Simulation summary

Sr3Ni2Cu4P6 (Immm) was studied in DFT (r2SCAN), where its bulk modulus equals 84 GPa.

Within DFT (r2SCAN), monoclinic NbGa11La6O28 (No. 5) is found to have a bulk modulus of 138 GPa.

Within r²SCAN+rVV10, Ti4CN (Imma) is found to have a bulk modulus of 162 GPa.

Within DFT (PBEsol), tetragonal Sc2SrO2 (No. 139) is found to have a bulk modulus of 44 GPa.

La2Mo3O12 (C2/c) was studied in DFT (r2SCAN), where its bulk modulus equals 59 GPa.

Within r²SCAN+rVV10, monoclinic Y2O4 (No. 12) is found to have a bulk modulus of 148 GPa.

Within DFT (r2SCAN), monoclinic YVO8Se2 (No. 14) is found to have a bulk modulus of 32 GPa.

Within r²SCAN+U, triclinic Cu8Sr16O23 (No. 2) is found to have a bulk modulus of 102 GPa.

rhombohedral CsSbO3 (No. 148) was studied in r²SCAN+rVV10, where its bulk modulus equals 48 GPa.

Within DFT (r2SCAN), orthorhombic AlCo6Mn5 (No. 65) is found to have a bulk modulus of 204 GPa.

Within DFT (r2SCAN), PmMg (Pm-3m) is found to have a bulk modulus of 39 GPa.

Within DFT (r2SCAN), monoclinic Ba5Si8O21 (No. 9) is found to have a bulk modulus of 59 GPa.

Within r²SCAN+rVV10, LaTh (P4/mmm) is found to have a bulk modulus of 38 GPa.

Within DFT (r2SCAN), trigonal SnPd2Se3 (No. 164) is found to have a bulk modulus of 61 GPa.

orthorhombic VGa2O4 (No. 74) was studied in r²SCAN+U, where its bulk modulus equals 200 GPa.

cubic Ni2Sc (No. 227) was studied in DFT (r2SCAN), where its bulk modulus equals 156 GPa.

cubic Co7Fe (No. 225) was studied in DFT (r2SCAN), where its bulk modulus equals 206 GPa.

Within r²SCAN+rVV10, tetragonal SnHgCu2S4 (No. 121) is found to have a bulk modulus of 75 GPa.

Within DFT (r2SCAN), Sc4Pt3Ag (R-3m) is found to have a bulk modulus of 133 GPa.

Within DFT (r2SCAN), tetragonal Cu8Si (No. 139) is found to have a bulk modulus of 166 GPa.

Ga2Ge2O7 (P21/c) was studied in DFT (r2SCAN), where its bulk modulus equals 118 GPa.

Y5Hg4Tl (P4/mmm) was studied in DFT (r2SCAN), where its bulk modulus equals 71 GPa.

Within r²SCAN+rVV10, monoclinic AuAsS (No. 4) is found to have a bulk modulus of 32 GPa.

Within DFT (r2SCAN), LiNbO3-type NiPbO3 is found to have a bulk modulus of 149 GPa.

Within DFT (r2SCAN), cubic SnPt7 (No. 225) is found to have a bulk modulus of 244 GPa.

Within DFT (r2SCAN), orthorhombic Ho3SiS2 (No. 71) is found to have a bulk modulus of 89 GPa.

Within DFT (r2SCAN), tetragonal GaZr4Ge7 (No. 119) is found to have a bulk modulus of 118 GPa.

tetragonal BiY2O2 (No. 139) was studied in DFT (PBEsol), where its bulk modulus equals 76 GPa.

tetragonal Y4SiS3 (No. 139) was studied in DFT (r2SCAN), where its bulk modulus equals 89 GPa.

monoclinic V2CaO6 (No. 12) was studied in r²SCAN+rVV10, where its bulk modulus equals 37 GPa. Experiment gives it a bulk modulus of 49.1 GPa (powder, high-pressure synchrotron X-ray diffraction).

hexagonal Sc3N2S (No. 194) was studied in r²SCAN+rVV10, where its bulk modulus equals 170 GPa.

Within DFT (r2SCAN), karrooite (Ti2MgO5) (No. 63) is found to have a bulk modulus of 178 GPa. As measured, Ti2MgO5 (Cmcm) has a bulk modulus of 158 GPa (karrooite (pseudobrookite type), disordered cations, K' fixed at 4, high-pressure X-ray diffraction).